Task: estimate the r2SCAN+SOC result for NbVRe2 (Fm-3m, #225).
Answer: volume 15.1 A^3/atom

Q: What does rev-vdW-DF2 give for MgTiCuZn (F-43m)?
A: The volume is 15.5 A^3/atom.

Q: What does LDA give for RbMgTeI (P3m1, #156)?
A: The volume is 37.4 A^3/atom.

Task: estimate the PET-OMat-S (machine-learned potential) result for MgRh2 (Fd-3m).
Answer: volume 16.2 A^3/atom

Task: estimate the PBEsol result for YCuTeS (Cm, #8).
Answer: volume 23.1 A^3/atom

Task: estimate the PBEsol result for Al4P3As (Amm2, #38).
Answer: volume 21.0 A^3/atom

Task: estimate the MACE-MPA-0 (machine-learned potential) result for Cd9InSb2 (P-3m1).
Answer: volume 24.9 A^3/atom

Q: What does BEEF-vdW give for TaNb2Ag6In3 (Cmmm, #65)?
A: The volume is 19.5 A^3/atom.

Task: estimate the HSE06 result for Nb4AsP3 (C2) (+0.75% biaxial strain in the (001) plane).
Answer: volume 16.2 A^3/atom

Q: What does r2SCAN give for CdGaSbSe (R3m, #160)?
A: The volume is 28.8 A^3/atom.

Q: What does AM05 give for Y3InN (Pm-3m) (+0.75% biaxial strain in the (001) plane)?
A: The volume is 22.0 A^3/atom.

Q: What does r2SCAN give for BaYAgSe3 (Cmcm, #63)?
A: The volume is 27.2 A^3/atom.
Measurements on it find a volume of 26.36 Å³/atom (diffraction).

Q: What does PET-OMat-S+D3(BJ) (machine-learned potential) give for Hg4S2SeTe (Amm2, #38)?
A: The volume is 29.1 A^3/atom.

Q: What does PET-OMAD-S (machine-learned potential) give for SrPtAl3 (I4mm)?
A: The volume is 20.4 A^3/atom.

Q: What does PBEsol give for Rb2MgCdAs2 (P-4m2, #115)?
A: The volume is 28.3 A^3/atom.

Task: estimate the optB88-vdW result for LaAg2Al (Fm-3m, #225).
Answer: volume 22.4 A^3/atom